Simulation summary

compound & symmetry & case & theory & cell volume per atom [A^3/atom] & observed \\
\hline
In1 Lu1 Sr2 Te4 & Imma & C2/m site ordering, fraction of unlike pairs = 62% & PBEsol & 33 & - \\
inverse Heusler Fe2CoGe & - & - & LDA & 11 & - \\
Ca1 Cr1 F6 & Fm-3m & - & OFR2 & 17 & Ca1 Cr1 F6 (R-3): volume 14.54 Å³/atom (diffraction) \\
Se12 W1 Y6 & R-3 & - & PET-OMAD-S (machine-learned potential) & 25 & - \\
La1 S2 Tl1 & R-3m & - & MACE-MPA-0 (machine-learned potential) & 30 & - \\
Hg1 In4 Pd1 & Imma & - & PET-MAD-S 1.6 (machine-learned potential) & 24 & - \\
Ag1 Au3 La4 & Pmm2 & - & HSE06 & 28 & - \\
S2 Se4 Ti1 Zr2 & P3m1 & - & rVV10 & 24 & - \\
Co3 O6 Rb1 & C2/m & - & PET-OMat-S (machine-learned potential) & 14 & - \\
Cu1 In1 Ni1 Pd1 & Pmmm & - & HSE06 & 14 & - \\
C4 Hf1 Mo1 Si2 & P3m1 & - & mBEEF & 12 & - \\
Ge1 Se2 & I-42d & +1.6% (001) biaxial strain & r2SCAN & 29 & - \\